Calculated properties

BaMg2O8P2 (space group R-3) was studied in HSE06+BSE, where its ground-state direct-exciton binding energy equals 0.790 eV and its index of refraction at 589 nm (excitons included) equals 1.726.
Cs3TlF4 (space group R3m) was studied in HSE06+BSE, where its ground-state direct-exciton binding energy equals 1.485 eV, its energy of the first bright exciton equals 4.357 eV and its index of refraction at 589 nm (excitons included) equals 1.778.
As measured, MoO3 (Pnma) has a refractive index of 2.3. Within HSE06+BSE, molybdenum(VI) oxide-II (space group P21/m) is found to have a ground-state direct-exciton binding energy of 1.180 eV, an energy of the first bright exciton of 2.980 eV and an index of refraction at 589 nm (excitons included) of 2.452.
Al4O8Sn (space group C2/m) was studied in HSE06+BSE, where its ground-state direct-exciton binding energy equals 0.894 eV and its index of refraction at 589 nm (excitons included) equals 1.751.
H6HfK2 (space group P-62m) was studied in HSE06+BSE, where its ground-state direct-exciton binding energy equals 1.065 eV, its energy of the first bright exciton equals 4.192 eV and its index of refraction at 589 nm (excitons included) equals 2.164.
In experiments on SrCO3 (Pnma), the refractive index is 1.61 (at 589 nm). strontium carbonate (space group R3m) was studied in HSE06+BSE, where its ground-state direct-exciton binding energy equals 2.168 eV and its index of refraction at 589 nm (excitons included) equals 1.761.
Within HSE06+BSE, AlNbO4 (space group F-43m) is found to have a ground-state direct-exciton binding energy of 2.887 eV, an energy of the first bright exciton of 4.160 eV and an index of refraction at 589 nm (excitons included) of 1.655.
CrF3O3Rb3 (space group R3) was studied in HSE06+BSE, where its ground-state direct-exciton binding energy equals 3.793 eV and its energy of the first bright exciton equals 2.736 eV.
Within HSE06+BSE, KBrF2 (space group P63/mmc) is found to have a ground-state direct-exciton binding energy of 3.691 eV.
Within HSE06+BSE, Ag3FO4S (space group P-43m) is found to have a ground-state direct-exciton binding energy of 0.871 eV and an index of refraction at 589 nm (excitons included) of 1.852.
Br2F4GeRb2 (space group I4/mmm) was studied in HSE06+BSE, where its ground-state direct-exciton binding energy equals 2.086 eV, its energy of the first bright exciton equals 4.083 eV and its index of refraction at 589 nm (excitons included) equals 1.690.
Cl6Na2PbSr (space group R3) (keeping the Na2SrPbBr6 lattice) was studied in HSE06+BSE, where its ground-state direct-exciton binding energy equals 1.324 eV, its energy of the first bright exciton equals 4.110 eV and its index of refraction at 589 nm (excitons included) equals 1.903.
ReO3-type calcium hexafluorozirconate (+2.4% biaxial (001) strain at constant perpendicular cell length) was studied in HSE06+BSE, where its ground-state direct-exciton binding energy equals 3.720 eV, its energy of the first bright exciton equals 6.299 eV and its index of refraction at 589 nm (excitons included) equals 1.458.
LaCoH6 (space group R-3m) was studied in HSE06+BSE (remark: doubtful), where its ground-state direct-exciton binding energy equals 0.643 eV and its index of refraction at 589 nm (excitons included) equals 2.719.
lithium peroxide (space group P42/mnm) (ε = +1.6% along [100], all other strain components zero) was studied in HSE06+BSE, where its ground-state direct-exciton binding energy equals 3.848 eV and its energy of the first bright exciton equals 4.931 eV.
Within HSE06+BSE, LaYTa2O8 (space group P2) (-1.2% biaxial strain in the (001) plane) (remark: doubtful) is found to have a ground-state direct-exciton binding energy of 1.020 eV and an index of refraction at 589 nm (excitons included) of 2.182.
Ba2GaNbO6 (space group Fm-3m) (-3% (111) biaxial strain) was studied in HSE06+BSE, where its ground-state direct-exciton binding energy equals 0.744 eV and its index of refraction at 589 nm (excitons included) equals 2.269.
Li2HfBr6 (space group P-31m) was studied in HSE06+BSE, where its ground-state direct-exciton binding energy equals 1.496 eV, its energy of the first bright exciton equals 3.283 eV and its index of refraction at 589 nm (excitons included) equals 2.095.
F6HfZn (space group R-3) (keeping the ZnTiF6 lattice) was studied in HSE06+BSE, where its ground-state direct-exciton binding energy equals 2.641 eV, its energy of the first bright exciton equals 7.489 eV and its index of refraction at 589 nm (excitons included) equals 1.593.
wolframite-type InVO4 (space group P2/c) (+3% biaxial strain in the (001) plane) was studied in HSE06+BSE, where its ground-state direct-exciton binding energy equals 0.420 eV and its energy of the first bright exciton equals 2.599 eV.
YSF (space group Pnma) (-2% biaxial strain in the (001) plane) was studied in HSE06+BSE, where its ground-state direct-exciton binding energy equals 0.726 eV, its energy of the first bright exciton equals 3.767 eV and its index of refraction at 589 nm (excitons included) equals 2.349.
cesium niobate (space group R3m) was studied in HSE06+BSE, where its ground-state direct-exciton binding energy equals 1.316 eV, its energy of the first bright exciton equals 4.449 eV and its index of refraction at 589 nm (excitons included) equals 2.171.
Within HSE06+BSE, Ca2LaNbO6 (space group R3) (-1% (0001) biaxial strain) (remark: doubtful) is found to have a ground-state direct-exciton binding energy of 1.099 eV, an energy of the first bright exciton of 4.639 eV and an index of refraction at 589 nm (excitons included) of 2.140.
Experimentally, unstrained MgO (Fm-3m) has an exciton binding of 0.08 eV (by optical reflectance) and a refractive index of 1.732 (powder, at 589 nm, grain immersion). magnesium oxide (space group P3m1) (keeping the ZnO lattice) was studied in G0W0+BSE, where its ground-state direct-exciton binding energy equals 0.698 eV, its energy of the first bright exciton equals 6.097 eV and its index of refraction at 589 nm (excitons included) equals 1.653.
Measurements on unstrained GeO2 (quartz, P3121) find a refractive index of 1.735. Within G0W0+BSE, α-quartz germania (space group P3121) (shear strain of +6.75% between the [1-100] and [11-20] directions) is found to have a ground-state direct-exciton binding energy of 0.715 eV, an energy of the first bright exciton of 5.768 eV and an index of refraction at 589 nm (excitons included) of 1.757.
hafnium silicate (space group I41/amd) (20 GPa) was studied in HSE06+BSE, where its ground-state direct-exciton binding energy equals 1.000 eV, its energy of the first bright exciton equals 6.667 eV and its index of refraction at 589 nm (excitons included) equals 2.045.
Bi2CsF7 (space group Cmmm) was studied in HSE06+BSE, where its ground-state direct-exciton binding energy equals 0.980 eV, its energy of the first bright exciton equals 3.901 eV and its index of refraction at 589 nm (excitons included) equals 1.892.
When YVO4 (I41/amd) is measured, the refractive index is 2.1 (tetragonal, single crystal, average index). Within G0W0+BSE, YVO4 (space group I41/amd) is found to have a ground-state direct-exciton binding energy of 1.081 eV, an energy of the first bright exciton of 4.585 eV and an index of refraction at 589 nm (excitons included) of 2.049.
BiLuO8V2 (space group I-4m2) was studied in HSE06+BSE (remark: doubtful), where its ground-state direct-exciton binding energy equals 1.034 eV, its energy of the first bright exciton equals 3.413 eV and its index of refraction at 589 nm (excitons included) equals 2.320.
HfGeO4 (space group I-4m2) was studied in HSE06+BSE, where its ground-state direct-exciton binding energy equals 0.542 eV and its index of refraction at 589 nm (excitons included) equals 2.064.
SrCaS2O8 (space group P-3m1) was studied in HSE06+BSE, where its ground-state direct-exciton binding energy equals 1.148 eV and its index of refraction at 589 nm (excitons included) equals 1.649.
Within G0W0+BSE, orthorhombic mercury(II) oxide (-2% (001) biaxial strain) is found to have a ground-state direct-exciton binding energy of 0.533 eV.